Q: What does mTASK give for neutral Al on the As site in Al3P2As (P-4m2, tetragonal) (48-atom host supercell)?
A: The maximum atom-resolved spin moment is 0.228 Bohr magnetons.

Task: estimate the PBEsol+SOC result for H2MnOCl2 (Pnma, orthorhombic).
Answer: maximum atom-resolved spin moment 4.459 Bohr magnetons and max. abs. orbital moment on a single atom 0.001 Bohr magnetons

Task: estimate the HSE12s result for the (010) surface plane of Ba2RuO2Se2 (C2/m, monoclinic) (slab thickness = 8.0 Å).
Answer: maximum atom-resolved spin moment 1.452 Bohr magnetons

Task: estimate the HSE06 result for CoPtF6 (R-3, rhombohedral).
Answer: maximum atom-resolved spin moment 2.773 Bohr magnetons

Q: What does PBEsol+U give for Cs2MnF5 (P4/mmm, tetragonal) (remark: not the ground state)?
A: The maximum atom-resolved spin moment is 3.727 Bohr magnetons.

Task: estimate the GAM result for the (010) surface of Rb2P2MnS6 (P21/c) (12.2 Å film).
Answer: maximum atom-resolved spin moment 4.478 Bohr magnetons

Q: What does r2SCAN+rVV10 give for orthorhombic CuGeO3 (remark: not the ground state)?
A: The maximum atom-resolved spin moment is 0.713 Bohr magnetons.

Task: estimate the LDA result for Rb2MnCl5Br (I4mm, tetragonal).
Answer: maximum atom-resolved spin moment 2.805 Bohr magnetons

Task: estimate the DD-r2SCANH result for a neutral Br-site vacancy (2-fold site) in TeBr4 (C2/c, monoclinic) (30-atom host supercell) (remark: doubtful: differences from other cells or methods may come from unequal k-meshes, smearings or other settings).
Answer: maximum atom-resolved spin moment 0.483 Bohr magnetons

Q: What does PBEsol+SOC give for a neutral P vacancy in B6PAs3Sb2 (P3m1) (48-atom cell) (remark: doubtful: the cell, or its vacuum, may be too small for this result)?
A: The maximum atom-resolved spin moment is 0.313 Bohr magnetons.

Task: estimate the r2SCAN result for Re substituting for Os in Li4OsH6 (R-3c, rhombohedral) (site fraction 1/4) (remark: doubtful).
Answer: maximum atom-resolved spin moment 0.404 Bohr magnetons

Task: estimate the HSE12s result for the (100) surface plane of Ti2VO6 (Pnnm, orthorhombic) (slab thickness = 4.7 Å).
Answer: maximum atom-resolved spin moment 0.821 Bohr magnetons

Q: What does r2SCAN+D3(BJ)-ATM give for K2VBr6 (Fm-3m, cubic)?
A: The maximum atom-resolved spin moment is 1.205 Bohr magnetons.

Task: estimate the HSEsol result for VTlF2 (R-3m).
Answer: maximum atom-resolved spin moment 2.447 Bohr magnetons

Task: estimate the rVV10 result for Cu substituting for Mn in Ag2MnI4 (P-42m, tetragonal) (site fraction 1/4).
Answer: maximum atom-resolved spin moment 4.336 Bohr magnetons

Task: estimate the PBEsol result for the (101) surface plane of CsCuF3 (P4/mbm, tetragonal) (slab thickness = 6.7 Å).
Answer: maximum atom-resolved spin moment 0.477 Bohr magnetons

Task: estimate the WC result for Cu2Te2O5Cl2 (P-4, tetragonal) (remark: not the ground state).
Answer: maximum atom-resolved spin moment 0.559 Bohr magnetons
In experiments on it, the ordered moment is 0.67 μB (single crystal, for Cu, 1.5 K, single-crystal neutron diffraction).

Q: What does PBEsol give for a neutral Cl-site vacancy in KLiCu2Cl4 (I222, orthorhombic) (32-atom host supercell) (remark: doubtful: the result may have an error that comes from the set-up or the analysis)?
A: The maximum atom-resolved spin moment is 0.138 Bohr magnetons.

Task: estimate the r2SCAN result for the (001) surface plane of α-Gd2S3 (slab thickness = 22.6 Å).
Answer: maximum atom-resolved spin moment 6.787 Bohr magnetons

Q: What does HSE12 give for a neutral Mn-site vacancy in MnFeCo2 (I-4m2, tetragonal) (32-atom host supercell)?
A: The maximum atom-resolved spin moment is 3.745 Bohr magnetons.

Q: What does r2SCAN give for the (11-20) surface plane of MgLa2MnO6 (R-3, rhombohedral) (slab thickness = 8.2 Å) (remark: doubtful: the result may have an error that comes from the set-up or the analysis)?
A: The maximum atom-resolved spin moment is 2.570 Bohr magnetons.

Task: estimate the HISS result for the (100) surface of VAlO3 (P21/m) (9.8 Å film) (remark: not the ground state).
Answer: maximum atom-resolved spin moment 1.690 Bohr magnetons

Task: estimate the BEEF-vdW result for the (001) surface plane of EuH2 (Pnma, orthorhombic) (slab thickness = 6.9 Å).
Answer: maximum atom-resolved spin moment 6.653 Bohr magnetons

Q: What does r2SCAN give for Ti substituting for Al (site 1 of 2) in In4Al2P5As (Pmm2, orthorhombic) (site fraction 1/4)?
A: The maximum atom-resolved spin moment is 0.832 Bohr magnetons.